DFT results

Within CHGNet 0.3.0 (machine-learned potential), face-centered cubic Hf is found to have a volume per atom of 22.4 Å³ per atom. In experiments on Hf (P63/mmc), the volume is 22.35 Å³/atom (diffraction).
Within SevenNet-0 (machine-learned potential), La$_3$ScIn$_4$ [No. 107] is found to have a bulk elastic modulus of 48 GPa.
Within DFT-PBE, Mn$_2$CoNiSb$_2$ [No. 160] (at 12 GPa) is found to have a theoretical VBM–CBM gap of 0.00 eV.
LiAgIn$_2$Te$_4$ [No. 82] was studied in DFT-PBEsol, where its calculated density equals 5.434 g/cm^3, its average nearest-neighbor distance equals 2.744 Å, its cell parameter a equals 6.422 Å, its c-axis length equals 12.67 Å and its average Te-site bond length (4 nearest neighbors) equals 2.769 Å.
YMoSe3 [P3m1] was studied in PBE+D3(BJ), where its cell parameter a equals 3.947 Å, its c-axis length equals 9.523 Å, its calculated density equals 5.451 g/cm^3, its average nearest-neighbor distance equals 2.555 Å, its minimum first-shell distance around Y equals 2.735 Å and its distance from yttrium to the furthest atom in its first coordination sphere equals 2.896 Å.
Co$_2$ZnO$_3$ [No. 12] (spins ferromagnetic) was studied in DFT-PBE, where its cell parameter a equals 12.86 Å, its unit-cell edge length b equals 3.036 Å, its c-axis length equals 3.072 Å, its calculated density equals 6.517 g/cm^3, its average nearest-neighbor distance equals 2.056 Å and its conventional unit cell angle β equals 100.6 °.
open-framework Si (Si24) [Cmcm] (-2.25% biaxial strain in the (001) plane, other dimensions held) was studied in spline MEAM (force field), where its strain energy per atom equals 21.71 meV per atom and its average in-plane stress (tensile positive) equals -7.509 GPa.
SnTiC$_2$ [No. 166] (-1.2% biaxial strain in the (0001) plane) was studied in PW91, where its theoretical VBM–CBM gap equals 0.00 eV.
Ag2VNbO6 [Fm-3m] was studied in B3LYP, where its theoretical VBM–CBM gap equals 1.82 eV.
FePt2Ni9 [Cmmm] was studied in DFT (LDA), where its total magnetic moment per atom equals 0.75 μ_B/atom.
NbOsO$_4$ [No. 65] was studied in DFT-PBE, where its E$_{form}$ equals -1.68 eV per atom.
YInN2 [P21/m] (+3% biaxial strain in the (010) plane, other dimensions held) was studied in DFT-r2SCAN, where its average nearest-neighbor distance equals 2.392 Å, its minimum first-shell distance around N equals 2.361 Å and its distance from nitrogen to the furthest atom in its first coordination sphere equals 2.585 Å.
CsPt$_2$Se$_3$ [No. 166] (at 4 GPa) was studied in DFT-PBE, where its relative volume variation equals -12.17 %.
Within DFT-PBEsol, Cs$_2$PbO$_3$ [No. 63] is found to have a distance from lead to the furthest atom in its first coordination sphere of 2.196 Å.
Within HSE06@PBE, rutile-type SiO$_2$ (+1.2% uniaxial strain along [110]) is found to have a theoretical VBM–CBM gap of 7.05 eV. When unstrained SiO2 (P42/mnm) is measured, the optical gap is 8.75 eV (single crystal, 290 K, optical absorption threshold).
Co$_3$CuTe$_4$ [No. 10] was studied in DFT (LDA), where its total magnetic moment per atom equals 0.00 μ_B/atom.
Within DFT-PBEsol, SrS [No. 225] (on the lattice of SrSe) is found to have an average nearest-neighbor distance of 3.095 Å and an average S-site bond length (6 nearest neighbors) of 3.095 Å.
ZnHfP$_2$ [No. 160] was studied in DFT-PBE, where its E$_{form}$ equals -0.41 eV per atom.
CsGeBrI$_2$ [No. 25] was studied in PET-MAD-S 1.6 (machine-learned potential), where its E$_{form}$ equals -1.17 eV per atom.
Within SCAN, NbW [No. 65] (at 6 GPa) is found to have a volume per atom of 16.1 Å³ per atom.
TiWGe [No. 189] was studied in DFT-PBE (remark: doubtful: it includes the strain energy of another functional's geometry), where its E$_{form}$ equals -0.24 eV per atom.
Sr$_2$TiRuO$_6$ [No. 123] (-3% uniaxial strain along [100]) was studied in DFT-PBE, where its DOS near E$_F$ (about ±0.2 eV) equals 0.409 states/eV per atom, its strain energy per atom equals 8.573 meV per atom and its tension-positive uniaxial stress equals -7.135 GPa.
Within PBE+D3, monoclinic InSe [C2/m] (+0.75% biaxial strain in the (010) plane) (remark: doubtful: it relaxed to a cell whose proportions differ from the given one's by over 8%) is found to have a volume per atom of 28.3 Å³ per atom.
Within GFN1-xTB (tight binding), ordered Ge$_{0.75}$Si$_{0.25}$ [No. 156] (-0.5% uniaxial strain along [0001]) is found to have a theoretical lowest direct bandgap of 0.339 eV.